{"compound": "Zn2CdS2Se", "space_group": "Imm2", "method": "HSE06@PBE", "computed band gap [eV]": 2.08}
{"compound": "1T-PtSe2", "system": "ultrathin sheet, 3 layers", "method": "GGA-PBE", "remark": "doubtful", "work function [eV]": 4.66}
{"compound": "Ga2SbBi", "space_group": "R3m", "method": "LDA", "remark": "doubtful", "density of states within about 0.4 eV of the Fermi level [states/eV per atom]": 0.092}
{"compound": "Al2Co(001) surface", "space_group": "I4/mmm", "system": "16.6 Å film", "method": "WC", "density of states within about 0.2 eV of the Fermi level [states/eV per atom]": 0.683}
{"compound": "Al4W(110) surface", "space_group": "I4/m", "system": "9.3 Å film", "method": "GGA-PBE", "mean distance to the nearest neighbour [Å]": 2.691, "distance between the film's outermost nuclei [Å]": 8.218, "shortest distance between two atoms [Å]": 2.621}
{"compound": "C", "space_group": "Fd-3m", "system": "(110) surface, 8.8 Å film, hydrogen-capped", "method": "GGA-PBE", "computed band gap [eV]": 2.12, "measured": "bulk C (diamond, Fd-3m): band gap = 5.33 eV (298 K)"}
{"compound": "MoB", "space_group": "I41/amd", "system": "(110) surface, 6.5 Å film", "method": "LDA", "mean distance to the nearest neighbour [Å]": 1.985, "distance between the film's outermost nuclei [Å]": 5.308, "shortest distance between two atoms [Å]": 1.748}
{"compound": "InNa3", "space_group": "I4/mmm", "system": "v_In^0, 32-atom cell, Na-rich", "method": "PET-OMat-S (machine-learned potential)", "formation energy [eV]": 0.13}
{"compound": "wurtzite BeO(11-20) surface", "space_group": "P63mc", "system": "8.1 Å film", "method": "SCAN", "ionization potential [eV]": 7.72}
{"compound": "α-GaN(10-10) surface", "system": "5.5 Å film", "method": "GGA-PBEsol", "electron affinity [eV]": 3.89, "measured": "electron affinity = 4.06 eV ((10-10) face, scanning tunnelling spectroscopy in vacuum)"}
{"compound": "GaLiS2(10-10) surface", "space_group": "P-3m1", "system": "9.2 Å film", "method": "GGA-PBEsol", "ionization potential [eV]": 6.27}
{"compound": "CrMnB2", "space_group": "Amm2", "system": "neutral Mn-on-Cr antisite, 24-atom cell, from the pure elements", "method": "PET-OMat-S (machine-learned potential)", "formation energy [eV]": -0.02}